Calculated properties

r2SCAN-L gives SnAu2InSb2 [P-4m2] (remark: doubtful) a density of states within about 0.2 eV of the Fermi energy of 0.522 states/eV per atom.

TPSS gives Na3H2F [I4/mmm] a calculated bandgap of 4.32 eV.

PBEsol+U gives MgCd2ZnTe4 [Pmm2] a calculated bandgap of 1.22 eV.

DFT (LDA) predicts that SrYSn4 [I-4m2] has a ΔEf of -0.45 eV/atom.

PET-OMAD-S (machine-learned potential) gives In2HfO5 [Cmcm] a Voigt–Reuss–Hill shear modulus of 50.89 GPa, an aggregate Young's modulus Y (VRH) of 137.7 GPa, a ν_VRH of 0.353, a longitudinal sound velocity vl (polycrystalline) of 5.608 km/s, a polycrystalline transverse sound velocity of 2.673 km/s and a Debye temperature from elastic constants of 369.4 K.

HSE06+D3 gives LaH2Br [R-3m] (at 3 GPa) (remark: without LO-TO splitting) a top zone-centre optical mode of 1176 cm-1.

rVV10 predicts that HfNb2Te6 [P-31m] has a mean atomic volume of 28.8 Å³ per atom.

DFT-r2SCAN gives CuAg [P-6m2] (on the lattice of PtAg) a density of states within about 0.2 eV of the Fermi energy of 0.298 states/eV per atom and an average electron speed at the Fermi level of 12.25 10⁵ m/s.

DFT-HSE06 gives Zr2Fe2Al [C2/m] a calculated bandgap of 0.00 eV.

PBEsol+SOC predicts that MgNdPtGe2 [I-4m2] has a density of states within about 0.2 eV of the Fermi energy of 1.196 states/eV per atom, a largest single-site spin moment (m_max) of 3.017 μB and a max. abs. orbital moment on a single atom of 2.321 μB.

N12 predicts that InGaP2 [Cmmm] has a mean atomic volume of 23.5 Å³ per atom.

r2SCAN+D3(BJ) gives BaAg2SiSe3S [Cm] a ΔH_mix relative to BaAg2SiSe4 (I-42m) and BaAg2SiS4 (I-42m) of 3.803 meV/atom.

DFT-HSE06 gives Hf2Ti3NbN6 [P-6m2] a calculated bandgap of 0.00 eV.

DFT (LDA) predicts that CGe2Si5 [P3m1] (+2.25% shear strain between [11-20] and [1-100]) has a lowest ω_opt(Γ) (< 0 if imaginary) of 73.82 cm-1.

DFT-PBEsol predicts that CuBr3 [R-3m] (remark: without LO-TO splitting) has a top zone-centre optical mode of 180 cm-1.

DFT (LDA) predicts that Zn2Sn [Fm-3m] has a lowest ω_opt(Γ) (< 0 if imaginary) of 112.1 cm-1.

SG4 predicts that Mg5S4Te [I-4m2] (-2% biaxial strain in the (001) plane) has a lowest ω_opt(Γ) (< 0 if imaginary) of 40.76 cm-1, a one-third of the trace of the high-frequency dielectric tensor of 4.574, a n∞ (orientational average) of 2.139 and a linear birefringence (e-ray index minus o-ray index) of -0.006.

DFT-PBEsol predicts that CsCaInBr2Cl4 [C2] has a mean atomic volume of 35.8 Å³ per atom.

PET-OMAD-S (machine-learned potential) gives Sc8Zr2ZnHg [I4/mmm] (-2% uniaxial strain along [110]) a mean atomic volume of 21.9 Å³ per atom.

SevenNet-l3i5 (machine-learned potential) gives TiCu2Ge [P4/mmm] a lowest ω_opt(Γ) (< 0 if imaginary) of 90.54 cm-1.

revTPSS gives NbFe2In [Fm-3m] (+2% biaxial strain in the (110) plane, other dimensions held) a density of states within about 0.2 eV of the Fermi energy of 0.261 states/eV per atom, an average electron speed at the Fermi level of 1.358 10⁵ m/s, an energy difference ΔE with respect to the unstrained lattice of 15.62 meV/atom and a mean in-plane stress (negative in compression) of 9.168 GPa.

LAK gives B2In2PAs3 [Cm] (remark: doubtful: it includes the strain energy of another functional's geometry) a ΔEf of 0.13 eV/atom.

DFT-PBEsol predicts that Y3Hf2ZrP6 [C2/m] has a ΔEf of -1.54 eV/atom.

r2SCAN+rVV10 gives Sn2VS3Se3 [P3m1] (at 1 GPa) a mean atomic volume of 22.3 Å³ per atom.

r2SCAN+D4 predicts that wurtzite-kesterite copper zinc silicon sulfide has a mean atomic volume of 17.7 Å³ per atom. As measured, Cu2ZnSiS4 (Pmn21) has a volume of 18.26 Å³/atom (296 K, diffraction).

r2SCAN+rVV10 gives WMo2Se2Te4 [P3m1] (+1% biaxial strain in the (0001) plane) a mean atomic volume of 25.0 Å³ per atom.

optB88-vdW gives ScInN2 [R-3m] a mean atomic volume of 12.3 Å³ per atom.

r2SCAN+SOC gives Ge3Si2C [P3m1] (+1.6% biaxial strain in the (11-20) plane) a calculated bandgap of 0.00 eV.

DFT-r2SCAN predicts that InSb (indium antimonide) [P4_2/mnm] has a D_calc of 5.279 g/cc, an avg. NN distance rNN of 2.824 Å, an a of 8.007 Å, a c-axis length of 4.644 Å and an average of the 4 shortest interatomic distances from the In site of 2.845 Å. Experiment gives InSb (F-43m) a density of 5.77 g/cm³ (300 K).

DFT-PBEsol predicts that MgZn2WAs4 [I-42m] has an elastic stiffness c33 of 80.70 GPa, an elastic stiffness c44 of 14.54 GPa, a ν_VRH of 0.389, a longitudinal sound velocity vl (polycrystalline) of 3.841 km/s, a polycrystalline transverse sound velocity of 1.640 km/s and a Debye temperature from elastic constants of 192.8 K.

rev-vdW-DF2 predicts that Mg3Pt6CoNi2 [C2/m] has a total magnetic moment per atom of 0.30 μB per atom.

DFT-r2SCAN predicts that BaCa3S4 [Cmmm] has a longest Ba–X distance (X = first-shell neighbor) of 3.065 Å.